{"formula": "zinc-blende ZnSe", "case": "at 1.5 GPa", "xc": "PBEsol", "lattice constant a [Å]": 5.590, "density [g/cm³]": 5.488, "mean distance to the nearest neighbour [Å]": 2.421, "shortest distance from Zn to its first shell of neighbours [Å]": 2.421, "longest distance from Zn to its first shell of neighbours [Å]": 2.421, "change in volume [%]": -2.120, "experiment": "ZnSe (F-43m) at ambient pressure: density 5.26 g/cm³ (300 K); ZnSe (cubic, F-43m) at ambient pressure: a = 5.67 Å"}
{"formula": "VNb2CN2", "sg": "I4/mmm", "case": "on the lattice of ZrNb2CN2", "xc": "PBEsol", "resistivity times mean free path, ρλ (along c) [10⁻¹⁶ Ω m²]": 44.88}
{"formula": "GeSi3", "sg": "P-4m2", "xc": "PBEsol", "calculated smallest direct gap [eV]": 0.526}
{"formula": "GaBP2", "sg": "P3m1", "xc": "LDA", "remark": "doubtful: the gap is so narrow that the bands may be inverted", "hole mass (harmonic mean over directions) [m_e]": 0.313}
{"formula": "rhombohedral Al4C3", "case": "at 5 GPa", "xc": "PET-OMAD-S (machine-learned potential)", "volume [Å³/atom]": 11, "experiment": "Al4C3 (R-3m) at ambient pressure: volume 11.42 Å³/atom (diffraction)"}
{"formula": "Tl3TaSe4", "sg": "I-43m", "xc": "MACE-MPA-0 (machine-learned potential)", "volume [Å³/atom]": 31}
{"formula": "cubic diamond (C)", "xc": "GFN1-xTB (tight binding)", "remark": "without LO-TO splitting", "highest zone-center phonon [cm-1]": 1320, "experiment": "highest zone-centre phonon 1332 cm⁻¹ (diamond, single crystal, Raman)"}
{"formula": "fcc Ca", "sg": "Fm-3m", "case": "+1% biaxial strain in the (111) plane", "xc": "MEAM (force field)", "energy relative to the unstrained cell [meV/atom]": 0.907, "mean in-plane stress, positive in tension [GPa]": 0.327}